## Zn2HfSnO6 [R3], -2% biaxial strain in the (0001) plane
GGA-PBE results
calculated minimum direct band gap: 2.533 eV

## KCaHfNbO6 [#216]
HSE06 results
calculated minimum direct band gap: 3.902 eV

## fluorite MgF2 [Fm-3m], -3% uniaxial strain along [110], other dimensions held
PBE0@PBE results
calculated minimum direct band gap: 9.942 eV
expt.: unstrained MgF2 (P42/mnm): optical gap = 11.8 eV (single crystal)

## InAlPSb [P-4m2]
GGA-PBE results
calculated minimum direct band gap: 0.222 eV

## cubic perovskite PbSnO3
GGA-PBE results
calculated minimum direct band gap: 2.599 eV
expt.: PbSnO3 (Fd-3m): band gap = 2.8 eV (powder, UV-vis diffuse reflectance)

## osmium phosphide (OsP2) [#58], fixed OsAs2 cell
GW (G0W0@LDA) results
calculated minimum direct band gap: 0.788 eV

## tin fluoride (SnF2) [#225], fixed PbF2 cell
HSE06@PBE results
calculated minimum direct band gap: 4.532 eV

## Pb2GaSbO6 [P4/mmm], +0.75% uniaxial strain along [110]
LDA results
calculated minimum direct band gap: 0.375 eV

## W2Mo2Se7Te [#156], ε_biax = +2% in the (0001) plane
PBE+D3(BJ) results
calculated minimum direct band gap: 1.079 eV

## Si
HSE06@PBE results
calculated minimum direct band gap: 3.290 eV
expt.: smallest direct gap = 3.4 eV (diamond, approximate)

## scandium yttrium nitride (ScYN2) [#123]
RPBE results
calculated minimum direct band gap: 0.171 eV

## SnSi2Ge3 [#21], ε_biax = +1% in the (001) plane
GGA-PBE results
calculated minimum direct band gap: 0.454 eV

## In2AlP2As [Imm2], -3% uniaxial strain along [010]
HSE06@PBE results
calculated minimum direct band gap: 1.716 eV

## scandium lutetium oxide (ScLuO3) [#156]
HSE06 results
calculated minimum direct band gap: 5.817 eV

## magnesium cadmium zinc oxide (MgCdZn2O4) [#8], -3% uniaxial strain parallel to [010]
PW91 results
calculated minimum direct band gap: 0.856 eV

## scandium aluminum nitride (Sc4Al3N7) [#8]
r²SCAN results
calculated minimum direct band gap: 1.684 eV

## Ge3Si3N8 [P-6], +1% biaxial strain in the (0001) plane
MS2 results
calculated minimum direct band gap: 3.120 eV

## GeSi5N8 [#6], +1% uniaxial strain parallel to [010]
HSE06@PBE results
calculated minimum direct band gap: 5.548 eV

## Cd4P6ICl [C2], -0.8% biaxial strain in the (010) plane
PBE0@PBE results
calculated minimum direct band gap: 2.912 eV

## CsAu intermetallic [#221], -2.25% uniaxial strain parallel to [111]
HSE06 results
calculated minimum direct band gap: 1.175 eV

## SnGeTe2 [#12], ε_biax = -0.75% in the (100) plane
GGA-PBE results
remark: doubtful: the gap is so narrow that the bands may be crossed or inverted
calculated minimum direct band gap: 0.212 eV

## ScPb2SbO6 [#123], -3% uniaxial strain parallel to [110]
optB88-vdW results
calculated minimum direct band gap: 2.087 eV

## hafnium zirconium oxide (HfZr3O8) [#71]
GGA-PBE results
calculated minimum direct band gap: 3.640 eV

## tin sulfide (SnS2), 2D form, biaxially strained in plane by +3%
HSE06@PBE results
calculated minimum direct band gap: 2.670 eV